Calculated properties

At the revPBE+D3 level, cubic GaZrPd₂ [Fm3̄m] shows a volume of 16 Å³/atom.

Experimentally, FePS3 (C2/m) has a highest zone-centre phonon of 579 cm⁻¹ (single crystal, 295 K, Raman). According to rev-vdW-DF2, FePS3 [C2/m] (remark: without LO-TO splitting) has a highest zone-center phonon frequency of 509 cm-1.

Experiment gives Y3Ga5O12 (Ia-3d) a shear modulus of 92 GPa (garnet, single crystal, average from measured elastic constants, Brillouin scattering), a Young's modulus of 235 GPa (garnet, single crystal, average from measured elastic constants, Brillouin scattering), a Poisson's ratio of 0.28 (garnet, single crystal, average from measured elastic constants, Brillouin scattering), a C11 of 290.3 GPa (garnet, single crystal, 300 K) and a C12 of 117.3 GPa (ultrasonic velocities). At the revPBE level, Y3Ga5O12 [Ia-3d] shows an isotropic shear modulus of 77.0 GPa, an isotropic Young's modulus of 196 GPa, an isotropic Poisson's ratio of 0.273, an elastic constant C11 of 236 GPa, an elastic constant C12 of 97.7 GPa and an elastic constant C13 of 97.7 GPa.

In the lab, CsI (Pm-3m) shows a volume of 47.62 Å³/atom (diffraction). According to r2SCAN meta-GGA, CsCl-type CsI [Pm3̄m] has a volume of 49 Å³/atom.

Experimentally, Si2ON2 (Cmc21) has a shear modulus of 92 GPa (ceramic, hot-pressed), a Young's modulus of 222 GPa (ceramic, hot pressed with 5 wt% MgO, 99% dense) and a Poisson's ratio of 0.2 (ceramic, hot-pressed). At the revPBE+D3 level, sinoite (Si₂ON₂) shows an isotropic shear modulus of 92.0 GPa, an isotropic Young's modulus of 209 GPa, an isotropic Poisson's ratio of 0.138, an elastic constant C11 of 256 GPa, an elastic constant C12 of 36.4 GPa and an elastic constant C13 of 26.6 GPa.

According to optB86b-vdW, anduoite (RuAs₂) has a formation energy of -0.4 eV/atom.

Experiment gives GaAgTe2 (I-42d) a = 6.301, c = 11.96 Å (chalcopyrite, 298 K). According to r²SCAN0, tetragonal GaAgTe₂ [I4̄2d] has a lattice constant a of 6.355 Å and a lattice constant c of 12.037 Å.

According to vdW-DF2, galenobismutite (Bi₂PbS₄) (remark: it relaxed far from the starting structure) has a formation energy of -0.5 eV/atom.

When RhLa (Cmcm) is measured, the formation enthalpy is -113 kJ/mol (298 K, high temperature calorimetry). According to B3LYP, orthorhombic RhLa [Cmcm] has a formation energy of -1.1 eV/atom.

Measurements on KCl (Fm-3m) find a = 6.29 Å (face-centered cubic, powder). At the optB88-vdW level, KCl shows a lattice constant a of 6.248 Å.

Measurements on BaSe (Fm-3m) find a bulk modulus of 36 GPa (NaCl type, mean cation polyhedral modulus, equals crystal's by symmetry). At the BLYP level, rock-salt BaSe [Fm-3m] shows a bulk modulus of 32 GPa.

As measured, YTaO4 (P2/c) has a band gap of 5.1 eV (powder, absorption edge and luminescence excitation). At the HSEsol level, M'-YTaO4 [P2/c] shows a computed band gap of 5.7 eV.

At the DFT (PBE) level, cubic Ni₃Si [Pm3̄m] shows a volume of 11 Å³/atom.

Experimentally, Pb5Ge3O11 (P3) has a shear modulus of 23.91 GPa (trigonal, single crystal, 298 K, Hill average of single-crystal constants, adiabatic, resonance), a Poisson's ratio of 0.249 (trigonal, single crystal, 298 K, Hill average of single-crystal constants, adiabatic, ultrasonic pulse), a C11 of 67.8 GPa (298 K, ultrasonic pulse superposition), a C12 of 25.7 GPa (298 K, ultrasonic) and a C13 of 17.9 GPa (298 K, ultrasonic pulse superposition). At the rev-vdW-DF2 level, trigonal Pb₅Ge₃O₁₁ [P3] shows an isotropic shear modulus of 22.3 GPa, an isotropic Young's modulus of 55.9 GPa, an isotropic Poisson's ratio of 0.256, an elastic constant C11 of 66.9 GPa, an elastic constant C12 of 25.2 GPa and an elastic constant C13 of 18.1 GPa.

In experiments on KBr (Fm-3m), the band gap is 7.4 eV. At the QSGW with the vertex level, rocksalt KBr (structure from r2SCAN with the rVV10 vdW correction) shows a computed band gap of 7.7 eV.

According to r2SCAN meta-GGA, cubic TaYBa₂O₆ [Fm3̄m] has a volume of 15 Å³/atom.

As measured, LiF (Fm-3m) has a refractive index of 1.3915 (at 589 nm). At the DFT (PBEsol) level, LiF (remark: of the electrons alone, at long wavelengths) shows a refractive index of 1.45 and a birefringence of 0.000.

In the lab, Mo (Im-3m) shows a cohesive energy of 6.82 eV per atom (bcc). According to r²SCAN+rVV10, Mo has a cohesive energy of 6.00 eV per atom.

In the lab, CaH2 (Pnma) shows a formation enthalpy of -186.2 kJ/mol (298 K). According to rev-vdW-DF2, cotunnite-type CaH₂ [Pnma] has a formation energy of -0.7 eV/atom.

When ZnLiN (F-43m) is measured, the band gap is 1.91 eV (at an unstated temperature). According to r²SCANh, cubic ZnLiN [F4̄3m] has a computed band gap of 1.8 eV.

Experiment gives FeSe2 (Pnnm) a Debye temperature of 366 K (calorimetric). According to optB88-vdW, marcasite-type FeSe2 [Pnnm] has a longitudinal speed of sound of 5.83 km/s, a transverse speed of sound of 3.59 km/s and a Debye temperature of 458 K.

As measured, AgBr (Fm-3m) has a highest zone-centre phonon of 85 cm⁻¹ (25 K, far-infrared reflection). At the PET-MAD, harmonic, on a structure that the potential relaxed and DFT didn't level, rock-salt AgBr [Fm-3m] (remark: without LO-TO splitting) shows a highest zone-center phonon frequency of 79 cm-1.

According to r2SCAN meta-GGA, CrB [Cmcm] has a cohesive energy of 5.26 eV per atom.

At the revPBE+D3 level, YB6 [Pm-3m] shows a volume of 10 Å³/atom.